First-principles data

Formula & Space group & System & Functional & Remark & Result & measured \\
\hline
tantalum vanadium molybdenum oxide (TaV2MoO6) & R3, rhombohedral & - & PBE & doubtful & maximum site-projected spin moment 1.895 μB & - \\
westerveldite (FeAs) & - & at 20 GPa & r2SCAN & - & maximum site-projected spin moment 1.403 μB & FeAs (MnP type, Pnma) at ambient pressure: ordered moment 0.5 μB (for Fe, double helix magnetic order) \\
Gd2O2Se & P-3m1, trigonal & - & PBEsol & - & maximum site-projected spin moment 6.776 μB & - \\
sodium manganese vanadium fluoride (NaMnVF6) & P4_2nm, tetragonal & +1% biaxial strain in the (001) plane, other dimensions held & HSEsol & - & maximum site-projected spin moment 4.638 μB & - \\
lanthanum iron scandium oxide (La2FeScO6) & P4/mmm, tetragonal & - & PBEsol & doubtful & maximum site-projected spin moment 2.008 μB & - \\
lanthanum chromium carbide (LaCr4C4) & P4_2/n, tetragonal & - & PBE & - & maximum site-projected spin moment 0.790 μB & - \\
scandium bismuth iron oxide (Sc2BiFeO6) & Cm, monoclinic & - & PBE+U & - & maximum site-projected spin moment 3.753 μB & - \\
MnNBr & P-6m2, hexagonal & at 4 GPa & LDA+U & not the ground state & maximum site-projected spin moment 4.055 μB & - \\
V2S3Se & - & 2D slab, +1% biaxial strain in its plane & HSEsol & doubtful: the run may have ended in a false, metastable or unconverged electronic or spin state & maximum site-projected spin moment 1.223 μB & - \\
K2Mn2Si2O7 & P-31m, trigonal & - & r2SCAN & - & maximum site-projected spin moment 4.550 μB & - \\
Mn2Ag3Ni3 & P-4m2 & - & LDA & - & maximum site-projected spin moment 3.704 μB & - \\
indium bismuth iron oxide (InBi2FeO6) & R3, rhombohedral & - & PBEsol & - & maximum site-projected spin moment 3.920 μB & - \\
cesium potassium holmium chloride (Cs2KHoCl6) & Fm-3m, cubic & - & HSE06 & - & maximum site-projected spin moment 3.934 μB & - \\
lithium copper vanadium oxide (Li3CuV4O12) & C2, monoclinic & - & r2SCAN & - & maximum site-projected spin moment 0.000 μB & - \\
Ba4Ti2MnO10 & I4/mmm & - & r2SCAN & - & maximum site-projected spin moment 2.940 μB & - \\
titanium iron oxide (TiFeO3) & R3c, rhombohedral & +2.25% biaxial strain in the (0001) plane, other dimensions held & LDA & - & maximum site-projected spin moment 3.771 μB & unstrained TiFeO3 (R-3): ordered moment 4 μB (for Fe, approximate, neutron diffraction) \\
potassium chromium fluoride (K3CrF7) & P4/mbm, tetragonal & spins ferromagnetic & PBEsol & - & maximum site-projected spin moment 1.859 μB & - \\
chromium manganese oxide (CrMnO4) & P2_1/m, monoclinic & +0.8% uniaxial strain along [001] & PBEsol & - & maximum site-projected spin moment 2.792 μB; strain energy per atom 0.170 meV/atom; uniaxial normal stress (compression negative) 0.835 GPa & - \\
barium strontium chromium oxide (BaSr2Cr2O6) & I4/mmm, tetragonal & - & r2SCAN & - & maximum site-projected spin moment 2.810 μB & - \\
platinum cobalt tin sulfide (PtCo3SnS2) & R-3m, rhombohedral & +1.6% uniaxial strain along [0001] & PBEsol & - & maximum site-projected spin moment 0.789 μB; strain energy per atom 1.492 meV/atom; uniaxial normal stress (compression negative) 2.349 GPa & - \\
Eu2Pt7In16 intermetallic & Cmmm, orthorhombic & - & PBE+U & - & maximum site-projected spin moment 6.730 μB & - \\
cubic perovskite EuTiO3 & - & +2% uniaxial strain along [110], other dimensions held & PBE & - & maximum site-projected spin moment 6.499 μB; strain energy per atom 4.058 meV/atom; uniaxial normal stress (compression negative) 5.735 GPa & - \\
cobalt fluoride (CoF2) & P4_2/mnm, tetragonal & - & HSE06 & - & maximum site-projected spin moment 2.789 μB & ordered moment 2.57 μB (rutile, powder, for Co, neutron diffraction) \\
B2 MnPd & Pm-3m, cubic & - & SCAN & doubtful: the cells may differ in a second way, such as a distortion that only some of them made, so their differences needn't come from the stated change & maximum site-projected spin moment 4.119 μB & MnPd (P4/mmm): ordered moment 4.4 μB (for Mn, neutron diffraction) \\